| Formula | Symmetry | Case | experimental value | Theory | Remark | Result |
|---|---|---|---|---|---|---|
| Sc2TaNbN4 (scandium tantalum niobium nitride) | P3m1 | +1.2% biaxial strain in the (11-20) plane | - | GGA-PBE | - | N(E) within ~0.4 eV of EF 0.132 states/eV per atom; energy relative to the unstrained structure 5.239 meV atom⁻¹; mean biaxial stress (tension positive) 6.454 GPa |
| ordered Ge0.5Si0.5O2 | Cmmm | -2% uniaxial strain along [100] | - | HSE06@PBE | - | calculated Eg 5.16 eV |
| hexagonal close-packed elemental cadmium | - | +2% biaxial strain in the (0001) plane | - | LDA | - | softest optical mode frequency at q = 0 (negative if unstable) 41.55 cm⁻¹ |
| Mg3FeSi2O8 | Pmc21 | +2.25% uniaxial strain along [010] | - | GGA-PBEsol | - | average volume per atom 10.6 A^3/atom |
| Mo2F5 (molybdenum fluoride) | C2/c | - | - | GGA-PBE | not the ground state | largest local spin magnetic moment μ_spin 3.603 Bohr magnetons |
| low cristobalite (silicon(IV) oxide) | - | -0.5% uniaxial strain along [001] | - | Vashishta (force field) | - | energy relative to the unstrained structure 0.037 meV atom⁻¹; uniaxial stress (tension positive) -0.169 GPa |
| intermetallic Ag5CuSn2 | Pmm2 | -3% biaxial strain in the (010) plane | - | vdW-DF-cx | - | average volume per atom 17.5 A^3/atom |
| Sc2InAl2N5 | R-3m | - | - | GGA-PBE | - | calculated lowest direct bandgap 1.711 eV |
| ordered Mg0.25Zn0.75Se | P3m1 | - | - | HSE06@PBE | - | calculated lowest direct bandgap 2.289 eV |
| Ba3ZnP2O | P4/mmm | - | - | PBE0 | - | calculated lowest direct bandgap 2.071 eV |
| Pb5S3Te2 | R-3m | -1.6% biaxial strain in the (0001) plane | - | GGA-PBEsol | - | lattice parameter a 4.255 Å; lattice parameter c 53.83 Å; volumetric mass density 8.187 g/cm³; average nearest-neighbor distance 3.000 Å; shortest Te nearest-neighbour distance 3.176 Å; maximum distance from Te to its first-shell neighbors 3.179 Å |
| W2Mo2Ge3Si5 | Pm | +3% uniaxial strain along [010] | - | LDA | doubtful: the average over energy may be far from the value at the Fermi level itself, and can even change the other way | N(E) within ~0.4 eV of EF 0.171 states/eV per atom |
| ZnAg2Ge | Fm-3m | - | - | GGA-PBE | - | mean ρ0 × λ over crystal directions 10.29 10⁻¹⁶ Ω m² |
| CdHgCl2Br2 | P21/m | -0.8% uniaxial strain along [010] | - | vdW-DF2 | - | effective mass of electrons 0.33 m0 |
| ordered Ta0.5Nb0.5C | P-6m2 | +2.25% biaxial strain in the (10-10) plane, other dimensions held | - | r²SCAN | - | N(EF) 0.820 states/eV per atom; Fermi velocity averaged over the Fermi surface 3.627 10⁵ m/s |
| MnAuSb | F-43m | on the lattice of MnPtSb | - | MACE-MPA-0 (machine-learned potential) | without LO-TO splitting | highest Γ-point phonon frequency 148 cm⁻¹ |
| germanium disulphide (GeS2) | I-42d | +2% uniaxial strain along [110] | unstrained GeS2 (amorphous): optical gap = 3.2 eV (298 K, approximate) | HSE06@PBE | - | calculated Eg 3.60 eV |
| anatase-type zirconium(IV) oxide | - | +0.5% uniaxial strain along [001] | unstrained ZrO2 (monoclinic, P21/c): smallest direct gap = 5.3 eV (electron energy loss spectroscopy) | HSE06@PBE | - | calculated lowest direct bandgap 6.145 eV |
| SnC | P63mc | +1% biaxial strain in the (0001) plane | - | r²SCAN | - | calculated Eg 0.98 eV |
| intermetallic PdAuSn8 | C222 | at 8 GPa | - | GGA-PBE | - | average volume per atom 23.0 A^3/atom |
| In5GaSb6 (indium gallium antimonide) | Pm | +2.4% uniaxial strain along [010] | - | PBE+D3(BJ) | doubtful: the gap is so narrow that the bands may be crossed or inverted | calculated lowest direct bandgap 0.066 eV |
| YTlBr4 (yttrium thallium bromide) | Cmmm | - | - | LDA | - | E_form -1.75 eV atom⁻¹ |
| InAlSn4N2 (indium aluminum tin nitride) | P-6m2 | - | - | GGA-PBEsol | - | E_form 0.25 eV atom⁻¹ |
| Cu2HgSiSe4 | I-4 | at 4 GPa | - | PBE0 | - | calculated lowest direct bandgap 2.071 eV |
| lithium iodide (LiI) | P63mc | -1.5% biaxial strain in the (0001) plane | - | GGA-PBEsol | - | direction-averaged hole mass mh (harmonic mean) 0.906 m0; energy relative to the unstrained structure 1.059 meV atom⁻¹; mean biaxial stress (tension positive) -0.362 GPa |
| In8AsPSb6 | Imm2 | +0.75% uniaxial strain along [100] | - | r²SCAN | - | energy relative to the unstrained structure 0.330 meV atom⁻¹; uniaxial stress (tension positive) 0.410 GPa |
| Mg2ZnO3 (magnesium zinc oxide) | Pmmm | at 4.5 GPa | - | GGA-PBEsol | without LO-TO splitting | highest Γ-point phonon frequency 622 cm⁻¹ |
| MnMo3P4 (manganese molybdenum phosphide) | P-6m2 | at 5 GPa | - | GGA-PBEsol | - | lattice parameter a 3.167 Å; lattice parameter c 12.14 Å; volumetric mass density 7.346 g/cm³; average nearest-neighbor distance 2.352 Å; shortest Mn nearest-neighbour distance 2.240 Å; maximum distance from Mn to its first-shell neighbors 2.240 Å |
| GaSbTe3 | Cm | at 1 GPa | - | PBE+D3(BJ) | - | lattice parameter a 15.21 Å; cell length b 4.138 Å; lattice parameter c 8.912 Å; volumetric mass density 6.805 g/cm³; average nearest-neighbor distance 2.841 Å; avg. NN distance at the Ga site (5 neighbors) 2.885 Å |
| CdHgBr2I2 | P-4m2 | - | - | PET-OMAD-S+D3(BJ) (machine-learned potential) | - | softest optical mode frequency at q = 0 (negative if unstable) 14.75 cm⁻¹ |
| SiSe2 | P6222 | - | - | GGA-PBEsol | - | direction-averaged hole mass mh (harmonic mean) 0.823 m0 |
| Al | Fm-3m | - | shear modulus = 25 GPa, Young's modulus = 70 GPa (thin rod), Poisson's ratio = 0.33 (fcc), longitudinal speed of sound = 6420 m/s (298 K, rolled), transverse speed of sound = 3.1 km/s (273 K), Debye temperature = 375 K | PET-MAD-S 1.6 (machine-learned potential) | - | Voigt–Reuss–Hill shear modulus 31.52 GPa; Young's modulus E in the Hill approximation 83.97 GPa; VRH Poisson's ratio 0.332; polycrystalline longitudinal sound velocity 6.675 km/s; transverse elastic wave velocity in the polycrystal 3.348 km/s; Debye characteristic temperature from elastic data 444.3 K |